Calculated properties

Within DFT-HSE06, NaCaVF6 (P42nm) is found to have a calculated smallest direct gap of 3.71 eV.

Within DFT-HSE06, ScNiIrSn (F-43m, No. 216) is found to have a calculated smallest direct gap of 0.68 eV.

Experimentally, Sr2SiS4 (P21/m) has an optical gap of 4.35 eV (roughly, the onset of absorption, at an unstated temperature, by diffuse reflectance, on a powder). Experimentally, Sr2SiS4 (monoclinic P21/m) has a band gap of 4.35 eV (powder, diffuse reflectance). Sr2SiS4 (Pnma) was studied in DFT-HSE06, where its calculated smallest direct gap equals 4.15 eV and its bandgap calculated with spin–orbit coupling (SOC) equals 4.15 eV.

Within DFT-HSE06, WP4O12 (C2/c) is found to have a calculated smallest direct gap of 2.09 eV.